Simulation summary

1. Ga2In2Au7 (C2/m), biaxial ε∥ = -1.5%, (001) plane: PBEsol cell parameter a 11.84 Å, lattice parameter b 8.729 Å, cell parameter along the c axis 4.337 Å, theoretical density 13.68 g/cm3, ⟨dNN⟩ 2.626 Å, d_min(Ga–first shell) 2.558 Å
2. AlGa2As2P (Imm2): HSE06 calculated direct gap Eg,dir 2.247 eV
3. CuPt-ordered In2AsSb, at p = 6 GPa: r2SCAN volume per atom 28.9 Å3/atom
4. Ag2MgTeSe4 (Cmmm): SCAN+rVV10 near-Fermi-level density of states (DOS, window half-width ≈ 0.4 eV) 0.504 states/eV per atom
5. PdRhAs (P4/nmm): r2SCAN formation energy from the elements -0.50 eV atom⁻¹
6. Au5Cr (Cmmm): PBEsol volume per atom 16.9 Å3/atom
7. Zn4BeSe2Te3 (R3m): PBEsol hole effective mass (harmonic mean over directions) 0.259 m_e
8. nitrogen (P-1), uniaxial strain ∥ [010]: -1.5%: rev-vdW-DF2 calculated direct gap Eg,dir 6.908 eV; vs measured: N2 (Pa-3): optical gap 8.5 eV (film, 6 K, VUV absorption)